At the RPBE against the same mixture level, Sr3Sc2Si3O12 in Ia-3d, cubic (compare: mixture) shows a RPBE formation energy with respect to the mixture of competing phases of 47 meV atom⁻¹.
At the r²SCANh level, TlCdO2Br in P2_1/m, monoclinic shows a magnetic moment of 0.00 μB/atom.
At the r²SCAN+rVV10 level, SrNbO2N in Ima2, orthorhombic shows a mass density of 5.65 g/cm^3, an energy above the convex hull of competing phases of -38 meV atom⁻¹ and a crystal binding energy relative to isolated atoms of 6.46 eV atom⁻¹.
According to r²SCAN, RePN3 in C2/c has a magnetic moment of 0.00 μB/atom.
According to r²SCAN+rVV10, Na2CrF4 in P2_1/c, monoclinic has a magnetic moment of 0.57 μB/atom.
At the AFQMC on cohesion (against r²SCAN) level, CaGaO2Cl in C2/m shows an AFQMC correction to the cohesive energy of -0.05 eV atom⁻¹.
According to optB86b-vdW, CsPdBr3 in Pm-3m, cubic has an atomic volume of 28.9 Å³/atom.
According to r²SCAN+U, SrLaScO4 in Cmc2_1, orthorhombic has a calculated smallest valence-to-conduction band separation at the same k-point of 4.23 eV.
According to GGA-PBE, CsCl-type GdAg in Pm-3m, cubic has a shear modulus of 26 GPa and a Young's modulus E of 68 GPa.
At the r²SCAN level, U2AsS in R-3m, rhombohedral (remark: the crystal is unstable) shows an energy liberated by reaction with solid H2O of 3.26 eV per molecule.
According to r²SCAN, ThMn2GaGe in I4mm, tetragonal has a max. atomic moment of 3.65 μB, a μ_0M_s of 0.00 T, an abs((N_↑ − N_↓)/(N_↑ + N_↓)) at EF of 0.0 % and an energy of the lowest non-ferromagnetic order relative to the ferromagnetic state of -62 meV per magnetic atom.
According to r²SCAN, Ni7Rh4H4 in C2/m has a magnetic moment of 0.50 μB/atom.
At the HSE level, KCuF4 in Cmcm, orthorhombic shows a calculated band gap of 3.33 eV.
According to r²SCAN+rVV10, SnIrS in P21/c has a magnetic moment of 0.00 μB/atom.
At the GGA-PBE level, LiTaW3B5 in P-1, triclinic shows an E_form of -0.43 eV atom⁻¹.
According to HSE, cubic elpasolite Cs2KInCl6 has a calculated smallest valence-to-conduction band separation at the same k-point of 5.18 eV.
According to r²SCAN, Cs3CuCoO4 in P-1 has a calculated smallest valence-to-conduction band separation at the same k-point of 1.18 eV.
At the r²SCAN+rVV10 level, Cs2LiYBi2 in P-4m2, tetragonal shows an E_form of -0.79 eV atom⁻¹.
According to GGA-PBE, B2 MgAg in Pm-3m, cubic has an atomic volume of 18.6 Å³/atom. Experimentally, MgAg (Pm-3m) has a volume of 17.64 Å³/atom (diffraction).
According to r²SCAN, Li2ZnPb in Fm-3m has a magnetic moment of 0.00 μB/atom.
At the HSE level, Sc2O2Se in P6_3/mmc, hexagonal shows a calculated band gap of 2.17 eV.
At the GGA-PBE level, LiYF4 in Cmcm, orthorhombic shows an atomic volume of 14.0 Å³/atom. When LiYF4 (I41/a) is measured, the volume is 11.93 Å³/atom (diffraction).
At the r²SCAN level, ThRh4B4 in P42/nmc shows an E_form of -0.63 eV atom⁻¹.
At the r²SCAN level, NbFe3Co4 in Im-3m, cubic shows an E_form of -0.06 eV atom⁻¹.
At the r²SCAN0 level, LuAlF6 in R-3, rhombohedral shows an E_form of -4.23 eV atom⁻¹.
At the r²SCAN level, Li2Mn3O6 in C2/m, monoclinic shows a mass density of 4.25 g/cm^3, an energy above the convex hull of competing phases of 32 meV atom⁻¹ and a crystal binding energy relative to isolated atoms of 4.86 eV atom⁻¹.
According to r²SCAN+rVV10, CaAgUCl6 in P-6, hexagonal has a mass density of 4.88 g/cm^3, an energy above the convex hull of competing phases of 38 meV atom⁻¹ and a crystal binding energy relative to isolated atoms of 4.27 eV atom⁻¹.
According to r²SCAN, CaTe2 in Pa-3, cubic has a calculated band gap of 2.06 eV.
According to r²SCAN+rVV10, Rb2K2Al3F13 in P2/m, monoclinic has a mass density of 3.42 g/cm^3 and a crystal binding energy relative to isolated atoms of 4.94 eV atom⁻¹.
At the HSE level, Ba4P2O in I4/mmm, tetragonal shows a calculated band gap of 1.28 eV.
At the PBEsol, at 300 K with vibrations level, PtCu3Zn4 in I4/mmm, tetragonal shows a mean atomic volume at T = 300 K from the PBEsol functional with lattice vibrations of 12.98 Å³/atom.
At the r²SCAN+rVV10 level, Zr2TiSe2S4 in P-3m1, trigonal shows an E_form of -1.62 eV atom⁻¹.